First-principles data

At the PBEsol+D3 level, monoclinic LiH3SO [#12] shows a hole mass (harmonic mean over directions) of 1.299 m_e and a highest zone-centre vibration of the computed cell of 3537 cm⁻¹.
At the r2SCAN level, monoclinic AlNbO4 [C2/m] (+2% biaxial strain in the (001) plane) shows a static dielectric constant of 14.7. Experiment gives unstrained AlNbO4 (C2/m) a static permittivity of 12 (ceramic, microwave frequency).
At the HSE06 level, cubic Li2HgSe [#225] shows a calculated smallest direct gap of 0.189 eV.
According to HSE06+BSE, CsRb4F5 [C2/m] has a binding energy of the lowest direct exciton of 1.234 eV, an energy of the lowest bright exciton of 6.408 eV and a refractive index at 589 nm with excitons of 1.506.
According to PET-OMat-S (machine-learned potential), ZrNi2Cd3 [P6/mmm] has a volume of 18.2 Å³/atom.
At the EAM (force field) level, tetragonal Ti4TaAg3 [#123] shows an elastic constant C11 of 180.8 GPa, an elastic constant C12 of 44.90 GPa, an elastic constant C13 of 90.58 GPa, an elastic constant C33 of 128.6 GPa and an elastic constant C44 of 45.89 GPa.
According to LDA, h-BN [P63/mmc] has a calculated smallest direct gap of 4.440 eV. Measurements on BN (hexagonal (layered), P63/mmc) find a smallest direct gap of 6.42 eV (film, 300 K, photocurrent excitation spectroscopy).
At the WC level, V2Nb3N5 [P-6m2] (remark: doubtful: it includes the strain energy of another functional's geometry) shows a formation energy of -1.51 eV/atom.
At the SOGGA11-X level, titanite-type CaGe2O5 [C2/c] (+2% biaxial strain in the (001) plane) shows a calculated band gap of 6.54 eV.
According to SCAN+rVV10, rhombohedral Ba2AuAs [#166] has a formation energy of -1.08 eV/atom.
According to r2SCAN, cubic TiIrCdAl [#216] has a volume of 15.7 Å³/atom.
At the HSE06 level, tetragonal CdPb4SSe4 [#119] shows a formation energy of -0.44 eV/atom.